Calculated properties

compound; space group; theory; calculated energy band gap [eV]; experimental value
orthorhombic CsBeAl2SbTe3; C2221, No. 20; HSE06+D3; 1.9; -
orthorhombic YAlO3; Pnma, No. 62; an optimally tuned hybrid with spin-orbit coupling; 8.4; -
monoclinic KV3O8; Pc, No. 7; r²SCAN+rVV10; 2.5; KV3O8 (P21/m): band gap 1.91 eV (powder, diffuse reflectance)
tellurite (TeO2); -; HSE06+D3; 3.3; optical gap 3.7 eV (optical absorption)